formula; space group; experiment; method; remark; calculated band gap [eV]
Rb3TeSe2; #189; -; G0W0 with spin-orbit coupling; -; 2.21
NaCa3Si2N5; #15; -; r2SCAN; -; 2.91
Ba2V2O7 (barium vanadium oxide); #2; band gap = 3.09 eV (powder, UV-visible absorption edge); G0W0 with spin-orbit coupling; -; 6.05
Na2MgTe2 (sodium magnesium telluride); #72; -; HSE06; -; 2.96
Sr2SnS4; Pnma; -; HSE06; -; 3.60
Ag2BeSnS4; I-4; -; G0W0 with spin-orbit coupling; -; 2.14
O3-NaScO2; -; -; DD-r2SCANH; -; 7.26
wurtzite MgTe; #186; band gap = 3.49 eV (β, wurtzite, direct); G0W0 with spin-orbit coupling; -; 3.88
Cd2GeS4; #121; -; HSE06 with spin-orbit coupling; -; 3.11
Bi2SnSe4 (bismuth tin selenide); #166; -; vdW-DF3-opt2; -; 0.17
CdAlAsSe; #160; -; DD-r2SCANH with spin-orbit coupling; -; 2.23
Ag2ScAlO4 (silver scandium aluminum oxide); #164; -; HSE06; -; 2.99
o-SiP2; #55; optical gap = 1.89 eV (300 K, optical absorption); r2SCAN+rVV10; -; 1.39
hexagonal La2O2S; -; -; DD-r2SCANH with spin-orbit coupling; -; 4.70
Cs3Nd(PO4)2; P-3m1; -; HSE06; 4f levels left out; 6.37
ordered Ge0.5Si0.5O2; #82; -; HSE06; -; 6.74
YSbTe; #62; -; r2SCANh; -; 0.64
NaSrHfSbO6; F-43m; -; HSE06; -; 5.44
In5Se5Br; Pmn21; -; HSE06; -; 1.20
Ca2SnO4 (calcium tin oxide); #64; Ca2SnO4 (Pbam): band gap = 5.05 eV; HSE06; -; 4.80
BaBi2Nb2O9; I4/mmm; band gap = 3.3 eV (tetragonal); HSE06; -; 2.86
BI3; #176; -; HSE06; -; 3.53
SrBi2Se4 (strontium bismuth selenide); #166; -; HSE06; -; 1.10
Rh3Si5; P21/c; -; HSE06; -; 0.92
CrP2O7; #4; -; HSE06; -; 2.10
antiperovskite Ca3SnO; -; -; HSE06; -; 0.38
Ca5Bi3O (calcium bismuth oxide); #63; -; HSE06; -; 0.00
skutterudite Sn3Ir2Te3; -; -; evGW0; -; 1.20
InTa3O9 (indium tantalum oxide); #11; -; HSE06; -; 4.52
stannite Cu2HgGeS4; -; Cu2HgGeS4 (high-temperature orthorhombic, Pmn21): band gap = 1.6 eV; HSE06; -; 1.18
Cu2CdGeTe2Se2; #5; -; HSE06; -; 0.79
fluorite CeO2; -; band gap = 3.19 eV; r2SCAN; -; 2.20